{"formula": "BaSrWMoO8", "sg": "I-4", "xc": "r2SCAN meta-GGA", "V/N [Å³/atom]": 15.7}
{"formula": "RbTlTeSe₄", "sg": "Cm, monoclinic", "xc": "r2SCAN meta-GGA", "V/N [Å³/atom]": 31.7}
{"formula": "CaLaRu2Sn2", "sg": "P4mm", "case": "+3% biaxial strain in the (001) plane", "xc": "mBEEF", "V/N [Å³/atom]": 25.4}
{"formula": "HgCd₂STe₂", "sg": "Cm, monoclinic", "xc": "SCAN+rVV10", "V/N [Å³/atom]": 30.9}
{"formula": "In2SnSe", "sg": "I-42d", "xc": "DFT (PBEsol)", "V/N [Å³/atom]": 32.6}
{"formula": "LiCd₂InTe₄", "sg": "I-42m, tetragonal", "xc": "DFT (PBEsol)", "V/N [Å³/atom]": 33.2}
{"formula": "RuAl (ruthenium aluminide)", "sg": "R-3m, rhombohedral", "xc": "AM05", "V/N [Å³/atom]": 13.2, "measured": "RuAl (Pm-3m): volume 13.39 Å³/atom (diffraction)"}
{"formula": "N (nitrogen)", "sg": "Cmcm, orthorhombic", "xc": "HSE06+D3", "remark": "doubtful: two programs disagree under rev-vdW-DF2", "V/N [Å³/atom]": 21.3}
{"formula": "InAl₂NAs₂", "sg": "P3m1, trigonal", "case": "(0001) plane strained biaxially by -1.5%", "xc": "rMS-RPBEl", "V/N [Å³/atom]": 20.2}
{"formula": "Ag2Al3", "sg": "I4/mmm", "xc": "r2SCAN+SOC", "V/N [Å³/atom]": 16.8}
{"formula": "W₂V₂CN₃", "sg": "Cmmm, orthorhombic", "xc": "r2SCAN+rVV10", "V/N [Å³/atom]": 9.5}
{"formula": "cubic cadmium sulphide", "sg": "F-43m, cubic", "xc": "GAM", "V/N [Å³/atom]": 27.0, "measured": "volume 24.81 Å³/atom (diffraction)"}
{"formula": "Na₂InGaSe₄", "sg": "I-4, tetragonal", "case": "at 1.5 GPa", "xc": "PBE0-1/3", "V/N [Å³/atom]": 26.9}
{"formula": "LaHfPd₂Ga₂", "sg": "P-3m1, trigonal", "xc": "r2SCAN meta-GGA", "V/N [Å³/atom]": 20.2}
{"formula": "Y₂SiTe", "sg": "P4/mmm, tetragonal", "xc": "DFT (PBEsol)", "V/N [Å³/atom]": 26.1}
{"formula": "MgGeP2O8", "sg": "C2/m", "xc": "r2SCAN meta-GGA", "V/N [Å³/atom]": 10.5}
{"formula": "fcc Ir", "sg": "Fm-3m", "xc": "r2SCAN+D3(BJ)", "V/N [Å³/atom]": 14.1, "measured": "volume 14.15 Å³/atom (diffraction)"}
{"formula": "AgZn₃", "sg": "I4/mmm, tetragonal", "xc": "N12", "V/N [Å³/atom]": 15.0}
{"formula": "MgZnIn", "sg": "F-43m, cubic", "xc": "HSE06 hybrid DFT", "V/N [Å³/atom]": 22.2}
{"formula": "TaNbTiSi6", "sg": "P2", "xc": "AM05", "V/N [Å³/atom]": 14.1}
{"formula": "Ga2AlP2As", "sg": "Imm2", "xc": "PET-OMat-S (machine-learned potential)", "V/N [Å³/atom]": 21.7}
{"formula": "CdPb₂SnTe₄", "sg": "P2/m, monoclinic", "xc": "DFT (PBEsol)", "V/N [Å³/atom]": 31.1}
{"formula": "InPOTeSe2", "sg": "P1", "xc": "DFT (PBEsol)", "V/N [Å³/atom]": 26.1}
{"formula": "CsNaCd₂Sb₂", "sg": "P-3m1, trigonal", "xc": "HSE06 hybrid DFT", "V/N [Å³/atom]": 33.1}
{"formula": "Cu₃Al₃Se₄S₂", "sg": "Cm, monoclinic", "xc": "HSE06 hybrid DFT", "V/N [Å³/atom]": 21.0}
{"formula": "FePd", "sg": "I41/amd", "xc": "MEAM (force field)", "V/N [Å³/atom]": 13.6}
{"formula": "ordered Zn₀.₅Hg₀.₅S", "sg": "P3m1, trigonal", "xc": "DFT (PBEsol)", "V/N [Å³/atom]": 22.2}
{"formula": "Cs₂MgZnAg₂Se₄", "sg": "C222, orthorhombic", "xc": "vdW-DF-cx", "V/N [Å³/atom]": 28.5}
{"formula": "Ru4Al7In5", "sg": "Cm", "xc": "DFT (PBEsol)", "V/N [Å³/atom]": 18.9}
{"formula": "Mg6In2N", "sg": "Fm-3m", "xc": "r2SCAN meta-GGA", "V/N [Å³/atom]": 19.2}
{"formula": "AlB₄N₅", "sg": "I-4, tetragonal", "xc": "PET-OMAD-S (machine-learned potential)", "V/N [Å³/atom]": 6.7}
{"formula": "ordered MoAs₀.₅P₀.₅", "sg": "Imm2, orthorhombic", "xc": "LAK", "V/N [Å³/atom]": 15.7}